Compound	Symmetry	System	Theory	Remark	Result	expt.
orthorhombic CoAg$_{2}$NiAl$_{4}$	Pmmm	-	PBEsol	-	incompressibility 136 GPa	-
CsCl-type MgY	-	-	MACE-MPA-0 (machine-learned potential)	-	E$_{f}$ -0.1 eV/atom	formation enthalpy -25.2 kJ/mol (powder)
rhombohedral NaLiPbGeBr$_{3}$Cl$_{3}$	R3	(2,2) superlattice	GAM	-	theoretical band gap 3.1 eV	-
zircon-type ZrSiO$_{4}$	-	-	HSE06	-	hole effective mass (harmonic mean over directions) 2.317 m0	-
Fe2Pd3Au	Cmmm	-	r2SCAN	doubtful: it includes the strain energy of another functional's geometry	E$_{f}$ -0.1 eV/atom	-
RbCsKCu3P2	R-3m	2 + 2 superlattice	PBEsol	doubtful	total (electronic + ionic) dielectric constant 13	-
monoclinic Cs$_{2}$CAs$_{2}$	C2/m	-	DD-r²SCANH	-	theoretical band gap 2.9 eV	-
monoclinic AuInGeSe$_{2}$S$_{2}$	C2	(3,3) superlattice	PBEsol	-	calculated density 6.084 g/cc; ⟨d$_{NN}$⟩ 2.375 Å; cell parameter a 7.810 Å; b 32.39 Å; lattice parameter c 5.527 Å; interaxial angle β in the conventional cell 134.7 degrees	-
TiNiIn	P63/mmc	-	PBEsol	-	E$_{f}$ -0.3 eV/atom	-
trigonal SnPbMg$_{2}$Se$_{2}$Te$_{2}$	P3m1	(1,1) superlattice	AM05	-	electron band mass 0.33 m0	-
tetragonal Os$_{2}$MnCoSn$_{8}$	P42$_{1}$2	(2,2) superlattice	r2SCAN	-	net magnetic moment μ 0.3 Bohr magnetons per atom	-
rhombohedral InBiSe$_{2}$	R$\bar{3}$m	-	r2SCAN	-	E$_{f}$ -0.4 eV/atom	-
V3Mo3Si2	R32	1 + 1 superlattice	PBEsol	-	D(E) averaged from about 0.4 eV below to about 0.4 eV above E$_{F}$ 0.500 states/eV per atom	-
Ni3Sb	P63/mmc	-	RPA@r²SCAN	-	E$_{f}$ -0.1 eV/atom	Ni3Sb (δ, Pmmn): formation enthalpy -75.3 kJ/mol
tetragonal Co$_{4}$Mn$_{2}$GaSi	P4/mmm	(1,1) superlattice	PBEsol	-	calculated density 8.409 g/cc; ⟨d$_{NN}$⟩ 2.407 Å; cell parameter a 3.948 Å; lattice parameter c 5.618 Å; average distance between Ga and its 8 nearest neighbours 2.455 Å; average distance between Si and its 8 nearest neighbours 2.391 Å	-
tetragonal AuInGeSe$_{4}$	I$\bar{4}$	-	LDA	doubtful: it includes the strain energy of another functional's geometry	E$_{f}$ -0.3 eV/atom	-
monoclinic NbMoAs$_{2}$	Pc	(2,2) superlattice	r2SCAN	-	E$_{f}$ -0.5 eV/atom	-
hexagonal BaHOBr	P6$_{3}$mc	-	MACE-MPA-0 (machine-learned potential)	-	E$_{f}$ -2.2 eV/atom	-
monoclinic KNaIn$_{2}$As$_{2}$	Cm	(1,1) superlattice	PBEsol	doubtful: the gap is so narrow that the bands may be inverted	electron band mass 0.12 m0	-
Zr4MnFe3	P4/mmm	-	HSE06	-	E$_{f}$ 0.3 eV/atom	-
AgCd5	P4/mmm	-	LDA	doubtful: it includes the strain energy of another functional's geometry	E$_{f}$ 0.0 eV/atom	-
Sr2Pd2Ga	Fdd2	-	PET-OMat-S (machine-learned potential)	-	volume per atom 25 Å3/atom	-
ZnGa2S4	P-42m	-	LDA	doubtful: it includes the strain energy of another functional's geometry	E$_{f}$ -0.8 eV/atom	-
hexagonal CeAuSi	P6$_{3}$mc	-	MACE-MPA-0 (machine-learned potential)	-	incompressibility 73 GPa	-
monoclinic Zr$_{2}$HfTiSi$_{4}$	P2$_{1}$	(2,2) superlattice	r2SCAN	-	calculated density 6.444 g/cc; ⟨d$_{NN}$⟩ 2.552 Å; cell parameter a 6.861 Å; b 5.223 Å; lattice parameter c 7.496 Å; interaxial angle β in the conventional cell 90.01 degrees	-
3R-AgScO$_{2}$	-	-	HSE06	-	E$_{f}$ -2.4 eV/atom	-
orthorhombic CoNiCuAl$_{3}$	Pmmm	(1,1) superlattice	PBEsol	-	average distance between Co and its 8 nearest neighbours 2.478 Å	-
Ca2Mn2SbAsH2	P4mm	1 + 1 superlattice	PBEsol+DMFT	not the ground state	long-time d-shell moment in the paramagnet (maximum over sites) 2.633 Bohr magnetons; largest instantaneous d-shell moment m$_{inst}$ 3.047 Bohr magnetons	-
monoclinic Ti$_{2}$Ni$_{2}$SiGe	P2$_{1}$/m	(2,2) superlattice	HSE06	-	D(E) averaged from about 0.4 eV below to about 0.4 eV above E$_{F}$ 0.225 states/eV per atom	-
cubic ordered Mg$_{0.75}$Zn$_{0.25}$S	P$\bar{4}$3m	-	PET-MAD-S 1.6 (machine-learned potential)	-	E$_{f}$ -1.5 eV/atom	-
triclinic Li$_{2}$AgAuP$_{4}$	P1	(1,1) superlattice	PBEsol	-	volume per atom 17 Å3/atom	-
orthorhombic Tl$_{2}$K$_{2}$SeS	Pmc2$_{1}$	(1,1) superlattice	r2SCAN	-	E$_{f}$ -0.9 eV/atom	-